Simulation summary

| compound | symmetry | case | functional | remark | result | lab value |
|---|---|---|---|---|---|---|
| SrRuO3 | I4/mcm | +1.5% uniaxial strain along [100] | hybrid DFT (HSE06) | - | magnetization M 0.4 μ_B/atom | unstrained SrRuO3 (GdFeO3-type orthorhombic perovskite, Pnma): saturation moment per atom 0.32 μB (approximate) |
| SrCaTa2O6 | I-42m | - | DFT (r2SCAN) | - | N(E) within ~0.2 eV of EF 0.266 states/eV per atom | - |
| InAlO3 | Cm | -2.25% uniaxial strain parallel to [001] | DFT (PBE) | doubtful | directionally averaged hole effective mass (harmonic mean) 3.685 m0 | - |
| sodium bismuth sulfide | R-3m | -1.5% (0001) biaxial strain | DFT (PBE) | - | strain energy Es 3.460 meV atom⁻¹; average of the two in-plane principal stresses (tension taken as positive) -1.454 GPa | - |
| titania | P3_121 | -1.5% uniaxial strain parallel to [0001] | Buckingham (force field) | - | atomic volume 21 A^3/atom | unstrained TiO2 (P42/mnm): volume 10.39 Å³/atom (diffraction) |
| In2PAs | Pmn21 | +1.5% shear strain between [010] and [001] | PET-OMAD-S (machine-learned potential) | - | strain energy Es 0.473 meV atom⁻¹; shear stress 0.362 GPa | - |
| Cs2AuAsCl6 | P4/mmm | - | DFT (PBEsol) | - | atomic volume 28 A^3/atom | - |
| CdCl2 | R-3m | +4.5% shear strain between [0001] and [1-100] | PBE+D3(BJ) | - | strain energy Es 0.826 meV atom⁻¹; shear stress 0.223 GPa | - |
| In2NAs | Pmn2_1 | - | DFT (PBE) | - | calculated band gap 0.0 eV | - |
| Mn2PI | P3m1 | - | rev-vdW-DF2 | - | lattice constant a 3.954 Å; unit-cell edge length c 6.825 Å; calculated density 4.812 g/cm3; average nearest-neighbour interatomic distance 2.386 Å | - |
| CsKY2Cd2N4 | I-42m | -1.6% (001) biaxial strain | r²SCAN+rVV10 | - | average electron effective mass 0.25 m0 | - |
| Al5ZnO8 | F-43m | - | MACE-MPA-0 (machine-learned potential) | - | atomic volume 10 A^3/atom | - |
| ferrous sulfide | P4/nmm | +0.8% (001) biaxial strain | PBE+D3(BJ) | - | lattice constant a 3.607 Å; unit-cell edge length c 4.814 Å; calculated density 4.660 g/cm3; average nearest-neighbour interatomic distance 2.171 Å; shortest S–neighbor distance in the first coordination shell 2.171 Å; largest S–ligand distance in the first coordination shell 2.171 Å | unstrained FeS (mackinawite, P4/nmm): a = 3.675, c = 5.03 Å, density 4.3 g/cm³ (natural mineral, minor Ni, calculated from X-ray cell) |
| CdZn3O4 | Cm | biaxially strained by +2.25% in the (001) plane, cell otherwise fixed | DFT (PBE) | - | average of the two in-plane principal stresses (tension taken as positive) 5.284 GPa | - |
| In4ISe2S | Cm | at a pressure of 1 GPa | rev-vdW-DF2 | - | atomic volume 28 A^3/atom | - |
| cubic boron phosphide | - | biaxially strained by +2.25% in the (001) plane, cell otherwise fixed | DFT (PBE) | - | strain energy Es 14.64 meV atom⁻¹; average of the two in-plane principal stresses (tension taken as positive) 8.466 GPa | - |